Task: estimate the PET-OMat-S (machine-learned potential) result for Ag2PbGeS4 in C2/m.
Answer: shear modulus (Hill average) 18.17 GPa, Young's modulus (Hill average) 49.94 GPa, Poisson's ratio (Hill average) 0.374, longitudinal speed of sound in a polycrystal 3.768 km/s, transverse speed of sound in a polycrystal 1.689 km/s and elastic Debye temperature 207.8 K

Task: estimate the r2SCAN+D3(BJ) result for trigonal ordered GaTe0.75Se0.25 in P-3m1, no. 164 (P-3m1 configuration, 17% heteroatomic pairs).
Answer: formation energy -0.46 eV/atom

Q: What does hybrid DFT (HSE06) give for cubic NaBaTiBiO6 in F-43m, no. 216 (+2% [001] uniaxial strain)?
A: The calculated smallest direct gap is 1.881 eV.

Task: estimate the DFT (PBE) result for orthorhombic Ti2HfMoSi4 in Pmm2, no. 25.
Answer: volume 15.6 Å³/atom

As measured, unstrained AlAs (sphalerite, F-43m) has a band gap of 2.23 eV (298 K).
Q: What does HSE06@PBE give for zinc-blende AlAs in F-43m, no. 216 (+1.5% uniaxial deformation along [111], cell otherwise fixed)?
A: The calculated band gap is 2.07 eV.

Q: What does MACE-MPA-0 (machine-learned potential) give for orthorhombic ordered Ta1.5Nb1.5Si2 in Amm2, no. 38?
A: The shear modulus (Hill average) is 127.5 GPa, the Young's modulus (Hill average) is 323.3 GPa, the Poisson's ratio (Hill average) is 0.269, the longitudinal speed of sound in a polycrystal is 6.332 km/s, the transverse speed of sound in a polycrystal is 3.562 km/s and the elastic Debye temperature is 473.9 K.

Q: What does rev-vdW-DF2 give for tetragonal BaSnO2 in P4mm, no. 99 (in the unit cell of PbSnO2) (remark: without LO-TO splitting)?
A: The highest zone-center phonon is 451 cm-1.

Task: estimate the rev-vdW-DF2 result for tetragonal ZnCdPbO3 in P4mm, no. 99 (under an applied pressure of 1.5 GPa).
Answer: calculated band gap 0.00 eV

Task: estimate the r2SCAN+rVV10 result for tetragonal MgAl2HfO6 in P4/mmm, no. 123.
Answer: elastic constant C13 126.8 GPa, elastic constant C33 402.3 GPa, elastic constant C44 113.2 GPa, Poisson's ratio (Hill average) 0.253, longitudinal speed of sound in a polycrystal 8.029 km/s and transverse speed of sound in a polycrystal 4.617 km/s

Task: estimate the DFT (PBE) result for orthorhombic B3N2P in Imm2, no. 44 (+1.6% uniaxial deformation along [100], cell otherwise fixed) (remark: doubtful).
Answer: hole mass (harmonic mean over directions) 0.394 m_e

Q: What does DFT (r2SCAN) give for hexagonal Nb2MoN3 in P-6m2, no. 187 (+3% [1-100] uniaxial strain)?
A: The lattice constant a is 3.011 Å, the lattice constant c is 16.55 Å, the density is 8.440 g/cm³, the mean distance to the nearest neighbour is 2.176 Å, the shortest distance from Nb to its first shell of neighbours is 2.198 Å and the longest distance from Nb to its first shell of neighbours is 2.242 Å.

Task: estimate the PET-MAD-S 1.6 (machine-learned potential) result for tetragonal ordered Sc0.5Al0.5N in P4/mmm, no. 123 ((001) in-plane biaxial strain of -1%).
Answer: energy relative to the unstrained cell 3.016 meV/atom and mean in-plane stress, positive in tension -4.989 GPa

When CrSb (P63/mmc) is measured, the volume is 19.88 Å³/atom (diffraction).
Task: estimate the DFT-LDA result for NiAs-type CrSb.
Answer: volume 18.5 Å³/atom

Experimentally, unstrained K2S3 (Cmc21) has a volume of 27.08 Å³/atom (diffraction).
Task: estimate the r2SCAN+D3(BJ)-ATM result for orthorhombic K2S3 in Cmc2_1, no. 36 ((001) in-plane biaxial strain of +1.5%).
Answer: volume 27.0 Å³/atom

Task: estimate the PET-OMat-S (machine-learned potential) result for rhombohedral NiZnSe2 in R-3m, no. 166 ((0001) in-plane biaxial strain of -2.4%).
Answer: volume 17.0 Å³/atom

As measured, Ba2BiTaO6 (R-3) has a band gap of 3.2 eV (film, 40 nm, optical absorption).
Task: estimate the DFT (PBEsol) result for cubic Ba2BiTaO6 in Fm-3m.
Answer: calculated band gap 2.53 eV